Simulation summary

| Formula | Symmetry | Case | Method | Remark | Result | expt. |
|---|---|---|---|---|---|---|
| cubic Cr3Sn | Pm-3n | - | r²SCAN-L | - | density of states within about 0.4 eV of the Fermi energy 0.981 states/eV per atom | - |
| orthorhombic Mo2AsP | Pmm2 | superlattice with 4/4 periodicity | MACE-MPA-0 (machine-learned potential) | - | average volume per atom 15 Å^3/atom | - |
| Ba2AgAuIn | Pmmn | 2 + 2 superlattice | DFT (r2SCAN) | - | density ρ 7.379 g/cm^3; mean nearest-neighbour distance 3.162 Å; a-axis lattice constant 4.822 Å; b-axis length 6.544 Å; lattice constant c 19.81 Å; mean bond length at the Ag site for 10-fold coordination 3.352 Å | - |
| KRbCu2C4 | P4/mmm | 1 + 1 superlattice | hybrid DFT (HSE06) | - | formation energy 0.2 eV/atom | - |
| monoclinic Sr4BiSbBr2 | P2/m | superlattice with 1/1 periodicity | PBEsol+D3 | - | computed bandgap energy 1.0 eV | - |
| PNBrCl | Cm | 2 + 2 superlattice | MS1 | - | conduction-band effective mass 2.16 mₑ | - |
| InGaSe2 | - | sheet, bilayer, one layer rotated by 180°, Se at the hollow site | SCAN | doubtful | EA 4.2 eV | - |
| Cr3Si-type Mo3Sn | - | - | DFT (r2SCAN) | - | average volume per atom 17 Å^3/atom | - |
| hexagonal ZrMnGaC | P-6m2 | - | MS1 | - | density of states within about 0.4 eV of the Fermi energy 0.451 states/eV per atom; degree of spin polarisation around EF -32.24 %; maximum site-projected spin moment 1.684 μB | - |
| HfTiFe8Zn2 | P-4m2 | 2 + 2 superlattice | DFT (r2SCAN) | doubtful: it includes the strain energy of another functional's geometry | formation energy 0.0 eV/atom | - |
| tetragonal ZrSnSi2O8 | I-4 | superlattice with 1/1 periodicity | DFT (PBEsol) | - | average volume per atom 10 Å^3/atom | - |
| rhombohedral ZrTaC2 | R-3m | superlattice with 1/1 periodicity | hybrid DFT (HSE06) | - | θD from the mean sound velocity 661.7 K | - |
| orthorhombic CrFeIrPt | Pmm2 | superlattice with 1/1 periodicity | BEEF-vdW | not the ground state | density of states within about 0.4 eV of the Fermi energy 1.309 states/eV per atom; degree of spin polarisation around EF 6.20 %; maximum site-projected spin moment 2.913 μB | - |
| PbZnSeTe | - | sheet, bilayer, 180° twist, Se on top of Te | r²SCAN+D3(BJ) | doubtful | ionization potential (IP) 5.6 eV | - |
| AgGaSeS | Pmm2 | 1 + 1 superlattice | DFT (r2SCAN) | - | Hill shear modulus 19.88 GPa; modulus of elasticity (Hill average) 53.97 GPa; Hill-averaged Poisson ratio 0.358; vL (polycrystal) 4.157 km s⁻¹; transverse elastic wave velocity in the polycrystal 1.957 km s⁻¹; θD from the mean sound velocity 230.3 K | - |
| hexagonal CrCoGe | P6_3/mmc | - | PET-OMat-S (machine-learned potential) | - | average volume per atom 12 Å^3/atom | volume = 12.43 Å³/atom (300 K, diffraction) |
| NaNbO3 | P4mm | - | DFT (r2SCAN) | - | median photon energy hν for optical transitions 6.077 eV | - |
| Sc6Ru4FeCo | Pmmm | 1 + 1 superlattice | PET-OMat-S (machine-learned potential) | - | bulk modulus B 111 GPa | - |
| RbAlP | C2/m | - | hybrid DFT (HSE06) | - | conduction-band effective mass 0.45 mₑ | - |
| orthorhombic HfNb2 | Cmcm | - | BLYP | - | density of states within about 0.4 eV of the Fermi energy 1.324 states/eV per atom | - |
| VSe2H | - | sheet, bilayer, 180° twist, Se on top of H | rVV10 | - | interlayer binding energy Eb of the two sheets 0.403 J/m² | - |
| tetragonal Co2AgAl | P4/mmm | - | WC | - | net spin moment 0.5 Bohr magnetons per atom | - |
| tetragonal RhCu4 | I4/m | - | BEEF-vdW | - | formation energy 0.0 eV/atom | - |
| rhombohedral PbSnSe2 | R3m | - | hybrid DFT (HSE06) | - | density ρ 6.789 g/cm^3; mean nearest-neighbour distance 2.880 Å; a-axis lattice constant 4.204 Å; lattice constant c 23.20 Å; mean bond length at the Se site for 6-fold coordination 3.119 Å | - |